Calculated properties

In experiments on PtZn (P4/mmm), the volume is 14.40 Å³/atom (diffraction). revTPSS gives PtZn in P6$_{3}$/mmc, no. 194 a volume of 16.1 Å³/atom. DFT (PBEsol) gives CdHgSeTe in R3m, no. 160 (-1% uniaxial strain along [0001]) a volume of 31.4 Å³/atom. DFT (PBE) predicts that CSi$_{7}$ in Amm2, no. 38 has a volume of 17.7 Å³/atom. PET-MAD-S 1.6 (machine-learned potential) predicts that Hf$_{2}$GeSiTe$_{2}$ in P$\bar{4}$m2, no. 115 (remark: doubtful: it relaxed to a cell whose proportions differ from the given one's by over 8%) has a volume of 23.1 Å³/atom. In experiments on InBi (P4/nmm), the volume is 29.88 Å³/atom (diffraction). DFT (PBEsol) gives zinc-blende indium monobismuthide a volume of 38.0 Å³/atom. DFT-LDA gives SnGe$_{2}$Te$_{3}$ in Cm, no. 8 a volume of 27.7 Å³/atom. SevenNet-l3i5 (machine-learned potential) gives MoCo$_{2}$Al in Fm$\bar{3}$m, no. 225 (-3% uniaxial strain along [001]) a volume of 12.7 Å³/atom. SevenNet-0+D3(BJ) (machine-learned potential) predicts that MgZn$_{2}$O$_{3}$ in P$\bar{3}$m1, no. 164 has a volume of 9.7 Å³/atom.